DFT results

Formula  Symmetry  Theory  Remark  Result  experiment
AlCaSiN₃  Cc, #9  B3LYP  -  theoretical band gap 5.14 eV  AlCaSiN3 (alloy, Cmc21): band gap 5.0 eV
CuMnO2  C2/m  PBEsol  in its own antiferromagnetic order  net spin moment 0.00 μB/atom  -
CuFeS2  I-42d  LAK  -  theoretical direct band gap 0.89 eV  CuFeS2 (I-42d): smallest direct gap 0.76 eV (film, spectroscopic ellipsometry)
full-Heusler AlVMn₂  -  PET-OMat (a learned potential that was trained on PBE), at its own relaxed structure and not DFT's  -  formation energy per atom -0.32 eV/atom  -
LiEuPSe4  Ama2  AM05  -  a-axis lattice constant 9.679 Å; lattice constant b 9.785 Å; unit cell dimension c 7.320 Å  a = 10.559, b = 10.415, c = 6.492 Å (crystal structure refinement, on the paper's own axes)
KAg2PS4  I-42m  revPBE+D3  -  a-axis lattice constant 6.623 Å; unit cell dimension c 7.825 Å  a = 6.647, c = 8.169 Å (diffraction)
sulvanite-type NbCu₃S₄  -  vdW-DF2  -  theoretical band gap 1.58 eV  -
vacancy-ordered double perovskite Cs₂TeI₆  -  r²SCAN+D3  -  V/N 45.0 Å³ per atom  -
rutile SnO2  P42/mnm  MACE-MPA-0 (a learned potential that was trained on PBE), at its own relaxed structure and not DFT's  -  formation energy per atom -1.59 eV/atom  formation enthalpy -581 kJ/mol (cassiterite, 298 K)
aragonite-type SrCO₃  -  BLYP  -  theoretical direct band gap 4.51 eV  -
cubic Li₂S  -  r2SCAN  -  theoretical direct band gap 4.93 eV  -
pyrochlore Zr₂Nd₂O₇  -  r²SCANh  without LO-TO splitting  ω_max(Γ) 762 1/cm  -